Simulation summary

crystal  space group  system  method  remark  result  experimental value
CaPt2Ga2  I4/mmm  -  optB88-vdW  -  density of states within about 0.2 eV of the Fermi level 0.440 states/eV per atom  -
SrPbSe2  P4/mmm  (110) surface, 18.4 Å film  vdW-DF3-opt2  -  electron affinity 3.30 eV  -
Zr3Cu4Ge2  P31m  -  LAK  -  density of states within about 0.4 eV of the Fermi level 0.345 states/eV per atom  -
Ti4MoN4  I4/m  -  r2SCAN meta-GGA  -  lattice constant a 6.643 Å; lattice constant c 4.238 Å; density 6.100 g/cm³; mean distance to the nearest neighbour 2.076 Å; shortest distance between two atoms 2.068 Å  -
perovskite YScO3  -  Re replacing Sc, 1 in 8  DFT (PBEsol)  doubtful: two programs disagree under PBEsol  largest spin moment on one atom 1.106 μB  -
BaPdGa  -  (110) film, about 10 Å thick (on the ordered crystal's own axes), with Ca for the outermost Ba  WC  -  density of states within about 0.2 eV of the Fermi level 0.602 states/eV per atom  -
Rb2Co2NiS4  Fmmm  (110) surface, 9.8 Å film  DFT (PBEsol)  -  largest spin moment on one atom 1.450 μB  -
2H-VSe2  P63/mmc  neutral H in an interstitial position, 24-atom cell  r2SCAN meta-GGA  -  net spin moment of the cell 7 μB; largest spin moment on one atom 1.103 μB  -
K6O2ClBr  Cmmm  neutral He in an interstitial position, 30-atom cell  M06  -  computed widest gap near the Fermi level 2.907 eV; computed gap between filled and empty levels 2.907 eV  -
Sr2PdO3  Immm  (001) face, 12.7 Å film  DFT (PBEsol)  -  surface energy 0.66 J/m²  -
InAlP2  I-42d  -  HSE06 hybrid DFT  -  computed widest gap near the Fermi level 2.354 eV; computed gap between filled and empty levels 2.354 eV  Al0.5In0.5P (alloy, F-43m): smallest direct gap = 2.69 eV (film, 5 K)
AlB2-type NbB2  P6/mmm  -  r2SCAN meta-GGA  -  lattice constant a 3.101 Å; lattice constant c 3.325 Å; density 6.869 g/cm³; mean distance to the nearest neighbour 2.008 Å; mean distance from Nb to its 12 nearest neighbours 2.443 Å  a = 3.086, c = 3.306 Å (AlB2 type, X-ray diffraction), density = 6.97 g/cm³ (hexagonal)
cinnabar-type CdTe  -  W replacing Cd, 1 in 12  HSE06 hybrid DFT  -  computed widest gap near the Fermi level 0.319 eV; computed gap between filled and empty levels 0.319 eV; net spin moment of the cell 2 μB; largest spin moment on one atom 1.643 μB  undoped CdTe (phase not stated): band gap = 1.5 eV (rounded value)
Sc4AsTe2Se2  C2/m  -  r²SCAN+SOC  -  formation energy -1.59 eV per atom  -
Mg3PtAl3Ge2  P-62m  (10-10) face, 17.5 Å film  PET-OMAD-S (machine-learned potential)  -  surface energy 0.99 J/m²  -
Ni5Al3  Pbam  -  r²SCAN+rVV10  -  volume 11.3 Å³ per atom  -
La4Sc  I4/mmm  (110) surface, 5.1 Å film  r2SCAN meta-GGA  -  mean distance to the nearest neighbour 3.376 Å; distance between the film's outermost nuclei 2.616 Å; shortest distance between two atoms 3.190 Å  -
ScInSnF6  P3  sheet, 2 layers  r²SCAN+rVV10  doubtful  ionization potential 7.12 eV  -
Ta3S4  P63/m  -  WC  -  density of states within about 0.4 eV of the Fermi level 0.394 states/eV per atom  -
PtNi6  R-3m  (11-20) face, 5.1 Å film  DFT (PBEsol)  -  net magnetic moment 0.65 μB per atom  -
Nb4Ru8LiIn3  Pm-3m  -  DFT (PBEsol)  -  formation energy -0.19 eV per atom  -
Hf2S3Te  -  Sb replacing Te in a sheet, 1 in 6  r2SCAN meta-GGA  -  computed widest gap near the Fermi level 0.380 eV; computed gap between filled and empty levels 0.000 eV  -
NbWS2Se2  P3m1  -  r²SCAN+rVV10  -  density of states within about 0.4 eV of the Fermi level 0.365 states/eV per atom  -
Ti8C5  R-3m  Sn replacing Ti (3-fold site), 1 in 16  PET-OMat-S (machine-learned potential)  -  substitution energy 2.11 eV  -
Co2FeAl  Fm-3m  In substituting for Fe, 1 in 8  r²SCAN+rVV10  -  density of states within about 0.4 eV of the Fermi level 0.474 states/eV per atom; spin polarisation near the Fermi level -14.85 %; net spin moment of the cell 35.57 μB; largest spin moment on one atom 2.964 μB  -
HfNb2VC4  I4/mmm  (100) face, 4.4 Å film  HSE06 hybrid DFT  doubtful  work function 3.27 eV  -
ullmannite-type IrSbS  -  (001) face, 9.0 Å film  TASK  -  ionization potential 4.86 eV  -
La4BiAs2Te  P2/m  neutral antisite Bi on the Te sublattice, 32-atom cell  HSE06 hybrid DFT  -  density of states within about 0.4 eV of the Fermi level 0.245 states/eV per atom  -
beta′-MoO3  -  Ge replacing Mo (site 2 of 2), 1 in 8  r2SCAN meta-GGA  -  net spin moment of the cell 2 μB; largest spin moment on one atom 0.775 μB  -
NiAuSn2  Pmmn  (100) surface, 7.7 Å film  DFT-LDA  -  work function 4.64 eV  -
BaZn2Sb2  P-3m1  (11-20) face, 9.1 Å film  DFT (PBEsol)  -  electron affinity 2.94 eV  -
Ba2Sr2PbGeS8  Pm  -  mBJ  -  computed band gap 1.97 eV  -